Calculated properties

crystal	symmetry	method	result	experimental value
tetragonal InGa<sub>4</sub>As<sub>4</sub>P	#82	HSE06 hybrid DFT	theoretical minimum direct band gap 1.36 eV	-
cubic MnBe<sub>4</sub>Al	#216	r2SCAN meta-GGA	ρ 3.41 g/cm3; decomposition energy ΔE<sub>d</sub> (compound minus competing phases) -44 meV/atom; DOS(E<sub>F</sub>) 0.35 per eV per atom	-
MgZn2-type Cu<sub>2</sub>Cd	-	r2SCAN meta-GGA	ρ 9.28 g/cm3; decomposition energy ΔE<sub>d</sub> (compound minus competing phases) 2 meV/atom; cohesive energy per atom 2.95 eV per atom; DOS(E<sub>F</sub>) 0.35 per eV per atom	-
rhombohedral MgPb<sub>2</sub>As<sub>2</sub>	#166	r²SCAN+rVV10	atomic volume 26.2 A^3/atom	-
rhombohedral ScFeRu<sub>3</sub>Si<sub>3</sub>	#166	r2SCAN meta-GGA	net magnetization 0.00 μB/atom	-
orthorhombic GdCo<sub>2</sub>Ni<sub>4</sub>Si<sub>4</sub>	#38	r2SCAN meta-GGA	modulus of rigidity (G) 92 GPa; Young's modulus E 237 GPa	-
orthorhombic NaMgP	#62	r2SCAN meta-GGA	heat of formation -0.76 eV per atom	-
Pb3(AsO4)2	C2	HSE06 hybrid DFT	theoretical electronic band gap 4.76 eV	-
gamma-MgAgSb	-	DFT (PBE)	heat of formation -0.20 eV per atom	-
orthorhombic AgCuS	#63	r2SCAN meta-GGA	ρ 6.14 g/cm3; decomposition energy ΔE<sub>d</sub> (compound minus competing phases) 17 meV/atom; cohesive energy per atom 3.42 eV per atom	density 6.26 g/cm³ (stromeyerite, from X-ray cell)
NaZnSb	P4/nmm	HSE06 hybrid DFT	theoretical electronic band gap 0.10 eV	-
orthorhombic La<sub>2</sub>FeGaO<sub>6</sub>	#38	r2SCAN meta-GGA	heat of formation -2.73 eV per atom	-
Zr2CS	R3m	r2SCAN meta-GGA	heat of formation -1.53 eV per atom	-
tetragonal KTcN<sub>2</sub>	#92	r²SCAN+rVV10	maximum spin polarization of the current over all directions 0.0 %; maximal altermagnetic spin-splitting energy 0.00 eV; avg. altermagnetic splitting ΔE<sub>avg</sub> 0.000 eV	-
cubic Ti<sub>2</sub>RePd	#225	DFT (PBE)	net magnetization 0.00 μB/atom	-
monoclinic AgSbO<sub>3</sub>	#12	r2SCAN meta-GGA	net magnetization 0.00 μB/atom	-
Rb2PtCl4	P4/mmm, #123	r²SCAN+rVV10	atomic volume 31.1 A^3/atom	-
PbLuAgF6	Imm2	HSE06 hybrid DFT	heat of formation -2.91 eV per atom	-
Mg2MnWO6	P21/c	r²SCAN+U	net magnetization 0.00 μB/atom	-
orthorhombic CsPt<sub>3</sub>Pb	#63	r2SCAN meta-GGA	theoretical electronic band gap 0.00 eV	-
tetragonal Y<sub>2</sub>NiAuAl<sub>6</sub>	#99	r2SCAN meta-GGA	ρ 5.32 g/cm3; decomposition energy ΔE<sub>d</sub> (compound minus competing phases) 28 meV/atom; cohesive energy per atom 4.40 eV per atom; DOS(E<sub>F</sub>) 0.36 per eV per atom	-
rhombohedral RbClO<sub>3</sub>	#160	r2SCAN meta-GGA	heat of formation -0.81 eV per atom	formation enthalpy -392.4 kJ/mol (298 K)
SrBr2	C2/m	the RPA on the volume (on PBEsol's orbitals)	RPA equilibrium volume 35.45 A^3/atom	SrBr2 (P4/n): volume 32.22 Å³/atom (diffraction)
orthorhombic BaGdCuSe<sub>3</sub>	#63	DFT (PBE)	ρ 6.19 g/cm3; decomposition energy ΔE<sub>d</sub> (compound minus competing phases) -63 meV/atom; cohesive energy per atom 4.43 eV per atom	-
trigonal BaSr<sub>2</sub>CdSi<sub>2</sub>O<sub>8</sub>	#147	HSE06 hybrid DFT	atomic volume 14.2 A^3/atom	-
tetragonal Tl<sub>3</sub>HgBr<sub>5</sub>	#140	r²SCAN+rVV10	modulus of rigidity (G) 8 GPa; Young's modulus E 22 GPa	-
orthorhombic BaAl<sub>2</sub>Se<sub>4</sub>	#66	HSE06 hybrid DFT	theoretical electronic band gap 4.04 eV	-
orthorhombic CaFe<sub>2</sub>Br<sub>6</sub>	#58	r²SCAN+U+rVV10	ρ 4.33 g/cm3	-
hexagonal CaMg<sub>2</sub>F<sub>6</sub>	#193	r2SCAN meta-GGA	theoretical electronic band gap 8.00 eV	-
tetragonal TiTaVO<sub>6</sub>	#102	DFT (PBE)	atomic volume 11.0 A^3/atom	-
tetragonal Zr<sub>3</sub>Os	#121	r2SCAN meta-GGA	atomic volume 20.8 A^3/atom	-
tetragonal LaBeAl<sub>3</sub>	#107	r2SCAN meta-GGA	atomic volume 19.1 A^3/atom	-